{"compound": "TaPt2 (0 0 1)", "space_group": "No. 63", "system": "film thickness 7.1 Å", "method": "DFT (r2SCAN)", "mean distance to the nearest neighbour [Å]": 2.684, "distance between the film's outermost nuclei [Å]": 4.649, "shortest distance between two atoms [Å]": 2.673}
{"compound": "AgCuCdSiS4", "space_group": "No. 82", "system": "Sb on the Cd site, sublattice concentration 1/4", "method": "hybrid DFT (HSE06)", "theoretical gap between filled and empty levels [eV]": 0.000}
{"compound": "Pb4CdS5", "space_group": "Immm", "system": "neutral Pb interstitial, 30-atom cell", "method": "DFT (r2SCAN)", "largest shift of a host atom [Å]": 1.103}
{"compound": "Hf2NbTe6", "space_group": "No. 12", "method": "HISS", "theoretical band gap [eV]": 0.00}
{"compound": "Sr2UCuAgS5", "space_group": "No. 8", "method": "DFT (PBEsol)", "theoretical band gap [eV]": 0.00}
{"compound": "ordered GaTe0.375Se0.625", "space_group": "No. 8", "system": "two-dimensional crystal, 2 layers thick", "method": "r²SCAN+rVV10", "cleavage energy [J/m2]": 0.27}
{"compound": "FeRhCoGa", "space_group": "F-43m", "system": "(110) surface, 4.1 Å film", "method": "hybrid DFT (HSE06)", "work function [eV]": 4.63}
{"compound": "Ti2In5 (1 0 0)", "space_group": "No. 127", "system": "film thickness 5.0 Å", "method": "DFT (LDA)", "density of states within about 0.2 eV of the Fermi level [states/eV per atom]": 1.364}
{"compound": "chalcopyrite silver gallium telluride", "system": "Ti on the Ag site, sublattice concentration 1/8", "method": "SevenNet-0 (machine-learned potential)", "substitution energy [eV]": -0.05}
{"compound": "Rh8Al", "space_group": "No. 139", "system": "neutral Rh vacancy (next to 1 Al and 11 Rh), 27 atoms/cell", "method": "DFT (PBEsol)", "density of states within about 0.4 eV of the Fermi level [states/eV per atom]": 1.409}
{"compound": "Ir4Rh5Ni (1 1 0)", "space_group": "No. 123", "system": "film thickness 7.6 Å", "method": "hybrid DFT (HSE06)", "remark": "doubtful: it includes the strain energy of another functional's geometry", "surface energy [J/m2]": 2.78}
{"compound": "SmMn6Ge6", "space_group": "No. 191", "system": "Al on the Ge site (site 2 of 3), sublattice concentration 1/18", "method": "PBEsol+DMFT", "largest lasting moment of a d shell in the paramagnet [μB]": 1.781, "largest instantaneous moment of a d shell [μB]": 2.545}
{"compound": "Co2Cu5", "space_group": "Immm", "method": "DFT (PBEsol)", "volume [Å³/atom]": 11.1}
{"compound": "FeIr3", "space_group": "No. 221", "system": "Ni on the Fe site, sublattice concentration 1/8", "method": "DFT (PBEsol)", "remark": "doubtful", "density of states within about 0.4 eV of the Fermi level [states/eV per atom]": 1.165, "spin polarisation near the Fermi level [%]": 10.58, "net spin moment of the cell [μB]": 6.494, "largest spin moment on one atom [μB]": 2.428}
{"compound": "alpha-tungsten trioxide", "space_group": "No. 130", "experimental value": "a = 5.288, c = 7.863 Å (diffraction); WO3 (P21/c): density = 7.16 g/cm³ (crystalline, approximate)", "method": "DFT (PBEsol)", "remark": "doubtful: the cell's symmetry or starting geometry may have kept it from a lower structure", "lattice constant a [Å]": 5.337, "lattice constant c [Å]": 7.828, "density [g/cm³]": 6.906}
{"compound": "Pt2Al3", "space_group": "No. 164", "experimental value": "a = 4.208, c = 5.172 Å (Ni2Al3 type)", "method": "DFT (r2SCAN)", "lattice constant a [Å]": 4.207, "lattice constant c [Å]": 5.194}